Simulation summary

Q: What does HSE06+D3 give for HfZrS4 (space group P2/m) (-2% uniaxial strain along [010])?
A: The theoretical band gap is 1.6 eV.

Q: What does PET-MAD-S 1.6 (machine-learned potential) give for Al2GaP2Sb (space group I-4m2) (at a pressure of 2 GPa)?
A: The volume per atom is 23 Å³ per atom.

Task: estimate the PET-OMAD-S (machine-learned potential) result for Sn2Pb3S4Se (space group R3m) (remark: without LO-TO splitting).
Answer: maximum zone-center phonon frequency (no LO-TO splitting) 224 cm-1

Q: What does PET-OMAD-S (machine-learned potential) give for HfCs2Cl4Br2 (space group I4/mmm)?
A: The volume per atom is 32 Å³ per atom.

Task: estimate the DFT-HSE06 result for BiMg2Ba4AsSb2 (space group Pm).
Answer: theoretical band gap 1.1 eV

Task: estimate the PBEsol+DMFT result for TiGe2C3 (space group P6_3mc).
Answer: theoretical band gap 1.1 eV

Q: What does GAM give for the niobium titanium germanide NbTiGe2 (space group P2/m)?
A: The electronic density of states near the Fermi level (within about 0.2 eV) is 0.591 states/eV per atom, the Fermi velocity averaged over the Fermi surface is 4.195 10⁵ m/s, the direction-averaged ω_p is 5.199 eV and the ρ_0λ averaged over transport directions is 10.53 10⁻¹⁶ Ω m².

Q: What does DFT-PBEsol give for the sodium strontium lanthanum selenide NaSr2LaSe4 (space group P2/m)?
A: The volume per atom is 29 Å³ per atom.

Q: What does SevenNet-0 (machine-learned potential) give for Zr2V2W3 (space group R-3m)?
A: The bulk modulus B is 194 GPa.

In the lab, CrSBr (Pmmn) shows a saturation moment per atom of 0.9167 μB (orthorhombic layered van der Waals, single crystal, in a saturating field, magnetization).
Q: What does rVV10+SOC give for CrSBr (space group Pmmn)?
A: The magnetic moment per atom is 1.0 Bohr magnetons per atom.

Q: What does DFT-PBEsol give for the strontium tin oxide SrSnO3 (space group R-3)?
A: The bulk modulus B is 118 GPa.

Q: What does DFT-PBEsol give for SrZnP (space group C2/m)?
A: The min. optical phonon freq. at Γ (imag. as negative) is 102.4 cm-1.

Task: estimate the SevenNet-l3i5 (machine-learned potential) result for K3PS3 (space group R3m).
Answer: enthalpy of formation -0.9 eV per atom

Q: What does DFT-HSE06 give for ZnMgSeTe (space group R3m) ((0001) in-plane biaxial strain of +1.6%)?
A: The theoretical minimum vertical band gap is 2.472 eV.

Task: estimate the DFT-HSE06 result for the magnesium lanthanum iron sulfide MgLa2FeS6 (space group R-3).
Answer: magnetic moment per atom 0.1 Bohr magnetons per atom

Task: estimate the DFT-r2SCAN result for MoZrSi4C6 (space group Pmm2).
Answer: theoretical band gap 0.0 eV

Task: estimate the OFR2 result for TaNbRu (space group Fmm2).
Answer: theoretical band gap 0.0 eV

In the lab, Nb2O5 (phase not stated) shows a formation enthalpy of -2.82 eV/atom (298 K, combustion calorimetry).
Task: estimate the DFT (LDA) result for the niobium oxide Nb2O5 (space group Ama2) (remark: doubtful: it includes the strain energy of another functional's geometry).
Answer: enthalpy of formation -2.8 eV per atom

Q: What does DFT-r2SCAN give for the hafnium titanium tin oxide HfTiSnO6 (space group P312)?
A: The min. optical phonon freq. at Γ (imag. as negative) is 61.27 cm-1, the mean clamped-ion dielectric constant is 5.059, the n_avg (long-wavelength limit, mean over directions) is 2.249 and the n_e − n_o is -0.205.

Q: What does DD-r2SCANH give for the yttrium gold telluride YAuTe2 (space group R-3m)?
A: The theoretical minimum vertical band gap is 2.409 eV.

Task: estimate the DFT-HSE06 result for the rubidium potassium niobium oxide Rb2KNbO4 (space group I-42m).
Answer: min. optical phonon freq. at Γ (imag. as negative) 65.52 cm-1

Q: What does DFT-PBEsol give for InHgPSe (space group R3m)?
A: The frequency of the highest optical mode at Γ in the computed cell is 332.3 cm-1.

Q: What does DFT-PBEsol give for NbTaZr2O8F2 (space group P2) ((001) in-plane biaxial strain of +2.25%) (remark: without LO-TO splitting)?
A: The maximum zone-center phonon frequency (no LO-TO splitting) is 896 cm-1.

Task: estimate the r2SCANh result for K6B2Sb3As (space group P1).
Answer: theoretical band gap 1.9 eV